Calculated properties

tetragonal CaIr4Zn2As2 in #139 by r2SCAN meta-GGA => net spin moment 0.00 μ_B/atom
tetragonal magnesium orthotitanate in #91 by HSE06 hybrid DFT => net spin moment 0.00 μ_B/atom
rhombohedral Os9Ir in #160 by r2SCAN meta-GGA => net spin moment 0.00 μ_B/atom
MgCd2O(OH)4 in P-3m1 by r²SCAN+D3 => net spin moment 0.00 μ_B/atom
tetragonal NdCdAsO in #129 by GGA-PBE (remark: 4f moments left out) => net spin moment 0.00 μ_B/atom
AcRu2Si2 in I4/mmm by r2SCAN meta-GGA => net spin moment 0.00 μ_B/atom
monoclinic AgMnF4 in #12 by r²SCAN+U+rVV10 => net spin moment 0.00 μ_B/atom
NaBa2Fe3O9 in P63/mmc by r²SCAN+U => net spin moment 0.00 μ_B/atom
hexagonal CsNiF3 in P63/mmc by r²SCAN+U (remark: the magnetic order is undecided) => net spin moment 0.40 μ_B/atom [lab value: CsNiF3 (phase not stated): saturation moment per atom = 0.12 μB (4.2 K, not the form ordering near 2.7 K)]
orthorhombic ferrous chloride in #20 by GGA-PBE => net spin moment 0.00 μ_B/atom [lab value: FeCl2 (R-3m): saturation moment per atom = 1.467 μB (single crystal, in a saturating field, 4.2 K, saturation magnetisation above the metamagnetic transition)]
tetragonal Ni2O(SO4) in #141 by PBE+U => net spin moment 0.00 μ_B/atom
triclinic Li2Ho3F11 in #1 by r2SCAN meta-GGA (remark: 4f moments left out) => net spin moment 0.00 μ_B/atom
tetragonal LiInCl2 in #140 by r²SCAN+rVV10 => net spin moment 0.00 μ_B/atom
tetragonal TiTa4MoSn2 in #115 by r²SCAN+rVV10 => net spin moment 0.00 μ_B/atom
antifluorite potassium hexachloroplatinate by HSEsol => net spin moment 0.00 μ_B/atom
monoclinic Tl2RaBaO5 in #9 by r2SCAN meta-GGA => net spin moment 0.00 μ_B/atom
CaSnN2 in I41/amd by r2SCAN meta-GGA => net spin moment 0.00 μ_B/atom
tetragonal Fe(CN)2 in #136 by r2SCAN meta-GGA => net spin moment 0.00 μ_B/atom
monoclinic chromium arsenate in #14 by PBE+U => net spin moment 0.00 μ_B/atom
tetragonal Na2MnScO3F in #129 by r²SCAN+U => net spin moment 0.00 μ_B/atom
B19 MoIr in #51 by GGA-PBE => net spin moment 0.00 μ_B/atom
NpBi in Fm-3m by GGA-PBE => net spin moment 2.00 μ_B/atom
orthorhombic LiGdSiS4 in #23 by r2SCAN meta-GGA => net spin moment 0.00 μ_B/atom
orthorhombic iron oxybromide in #29 by r²SCAN+rVV10 => net spin moment 0.00 μ_B/atom
monoclinic strontium metaniobate by r2SCAN meta-GGA => net spin moment 0.00 μ_B/atom
monoclinic KGdPdO3 in #12 by r2SCAN meta-GGA => net spin moment 0.00 μ_B/atom
triclinic P2NH3S2 in #1 by PBE+D3 => net spin moment 0.00 μ_B/atom
Hf2SeS5 in Pm by HSE06+D3 => net spin moment 0.00 μ_B/atom
orthorhombic Li4MgFeN4 in #59 by r2SCAN meta-GGA => net spin moment 0.00 μ_B/atom
trigonal Sr2ZrN2 in #164 by vdW-DF-cx => net spin moment 0.00 μ_B/atom
rhombohedral KZrSe2 in #166 by r²SCAN+rVV10 => net spin moment 0.00 μ_B/atom
tetragonal BaSr2ScSe4Cl in #140 by GGA-PBE => net spin moment 0.00 μ_B/atom